HSE06 hybrid DFT gives SrLa2Se2S2 in Fdd2 a total magnetic moment per atom of 0.00 μB/atom.

DFT (PBEsol) gives a (010)-oriented surface of orthorhombic MgHfNbN3 in Imm2 a surface formation energy of 1.53 J m⁻².

r2SCAN meta-GGA gives hexagonal ZrNb3O6 in P6322 an enthalpy of formation of -2.75 eV per atom.

r2SCAN meta-GGA gives triclinic BaSiO3 in P-1 a computed energy band gap of 4.92 eV.

GW (G0W0@r2SCAN) predicts that orthorhombic K2TeS2 in Cmc21 (start: r²SCAN) has a computed energy band gap of 2.25 eV.

HSEsol gives triclinic Rb4LiSn8TeBr19 in P1 (remark: without LO-TO splitting) a highest phonon wavenumber at q = 0 (without LO–TO splitting) of 324 1/cm.

r2SCAN+rVV10, from the elastic constants gives CdAl2SiN4 in Pmn21 a longitudinal elastic wave velocity of the polycrystalline aggregate of 8.68 km s⁻¹, a transverse elastic wave velocity v_t of the polycrystalline material of 4.91 km s⁻¹ and a Debye temperature (T_D) derived from the elastic tensor of 727 K.

optB86b-vdW gives ice XI (H2O) a mean atomic volume of 9.9 Å³ per atom. When H2O (Cmc21) is measured, the volume is 10.72 Å³/atom (diffraction).

r2SCAN meta-GGA gives monoclinic KAgTa2Si4O14 in Pc a mean atomic volume of 13.8 Å³ per atom.

AMSET without the carriers' screening of phonons (r2SCAN's bands fitted to HSE06's, with spin-orbit coupling) gives rhombohedral Cu6HfTaTe7I in R3m (temperature: 300, bands: hse06, carriers: electrons, doping: 19) an electron mobility at 300 K (AMSET) of 25 cm²/(V s), an AMSET electron mobility along the second-best axis at 300 K of 24 cm²/(V s), a polar optical phonon (POP) fraction of intrinsic electron scattering at 300 K of 77 %, a polar optical phonon scattering rate of electrons in the pure crystal at 300 K of 28.0 per ps, an electron mobility at n = 10¹⁹ cm⁻³ and 300 K (AMSET) of 12 cm²/(V s) and a σ (AMSET, n_e = 10¹⁹ cm⁻³, T = 300 K) of 19 S/cm.

r2SCAN meta-GGA predicts that cubic Al25Si4 in I-43m has a mean atomic volume of 16.3 Å³ per atom.

r2SCAN meta-GGA predicts that orthorhombic La2Co3Al9 in Cmcm has a computed energy band gap of 0.00 eV.

r2SCAN meta-GGA predicts that pyrochlore La2Hf2O7 in Fd-3m has a κ_ph,a (300 K, r2SCAN BTE) of 2.92 W m⁻¹ K⁻¹, a κ_lat,b (300 K, BTE, r2SCAN) of 2.92 W m⁻¹ K⁻¹, a κ_L along c at 300 K (r2SCAN-BTE) of 2.92 W m⁻¹ K⁻¹, a phonon mean-free-path at a normalised accumulated thermal conductivity of 0.5 at 300 K (Peierls–Boltzmann equation, r²SCAN) of 26.0 nm, a lattice contribution to the thermal conductivity at 300 K (directional average, single isotope per element, r2SCAN + BTE) of 2.92 W m⁻¹ K⁻¹ and a Γ_4ph/Γ_total of heat-carrying phonons at 300 K (r2SCAN, BTE) of 14.9 %.

r2SCAN+rVV10 predicts that cubic Pb3CdTe4 in Pm-3m has a B_0 of 46 GPa.

r2SCAN meta-GGA predicts that Ca2InPb in Fm-3m has a total magnetic moment per atom of 0.00 μB/atom.

r2SCAN meta-GGA predicts that orthorhombic TaNiIr in Pnma has a B_0 of 267 GPa.